[PBE] NbScBa₂O₆ [P4/mmm, #123] (remark: doubtful: it includes the strain energy of another functional's geometry): formation energy from the elements = -3.1 eV/atom
[HSE06@PBE] SnGeSiSe₆ [P2, #3], biaxial ε∥ = +0.8%, (100) plane: calculated Eg = 1.1 eV
[PBEsol] TiHfPb₂O₆ [P4mm, #99] (remark: doubtful): conduction-band effective mass = 0.96 m_e
[r2SCAN+rVV10] Nb5N6 [P63/mcm], +2% biaxial strain in the (11-20) plane (remark: doubtful): electronic density of states near the Fermi level (within about 0.4 eV) = 0.288 states/eV per atom
[HSE06@PBE] ZnSiN2 [R3m], +0.8% biaxial strain in the (0001) plane: calculated minimum direct energy gap = 2.110 eV
[PBEsol] Sr2TiNbO6 [P4/mmm], +1.5% shear strain between [110] and [001]: mean nearest-neighbor separation = 2.135 angstrom, minimum distance from Sr to its nearest neighbors = 2.780 angstrom, distance from Sr to its farthest first-shell neighbor = 2.822 angstrom
[PBEsol] Al₂NiTi [I4/mmm, #139]: net magnetization = 0.1 μB per atom
[PBEsol] Ga2TeS [Fmmm], at 4 GPa: cell volume per atom = 21 Å³/atom
[PET-MAD-S 1.6 (machine-learned potential)] Ga₆BSb₇ [R3m, #160] (remark: without LO-TO splitting): highest phonon wavenumber at q = 0 (without LO–TO splitting) = 536 cm⁻¹
[PBEsol] GeS, two-dimensional structure, uniaxially strained in-plane by -0.8%, normal to a shortest lattice vector: hole effective mass (harmonic mean over directions) = 0.179 m_e, energy difference ΔE with respect to the unstrained lattice = 0.145 meV atom⁻¹, in-plane uniaxial stress (+ tensile, − compressive) = -0.116 N/m
[r2SCAN] cubic TaKO₃ (remark: doubtful): hole effective mass (harmonic mean over directions) = 1.469 m_e
[HSE06@PBE] Ge₅SiN₈ [R3̄m, #166], biaxial ε∥ = +1.5%, (112̄0) plane: calculated Eg = 2.9 eV
[optB86b-vdW] rhombohedral perovskite CsGeI₃, biaxial ε∥ = +0.5%, (112̄0) plane: conduction-band effective mass = 0.23 m_e
[optB88-vdW] B2 RuAl [Pm-3m]: bulk modulus K = 195 GPa; vs lab value: bulk modulus 208 GPa (polycrystal, experimental column of Table 8)
[LDA] Sn₄S₅Se₃ [R3m, #160], biaxial ε∥ = -0.8%, (0001) plane: energy difference ΔE with respect to the unstrained lattice = 1.048 meV atom⁻¹, avg. in-plane stress (+ = tension) = -0.847 GPa
[PBE] MgCdZnO3 [P3m1], +1.5% uniaxial strain along [1-100], other dimensions held (remark: without LO-TO splitting): highest phonon wavenumber at q = 0 (without LO–TO splitting) = 498 cm⁻¹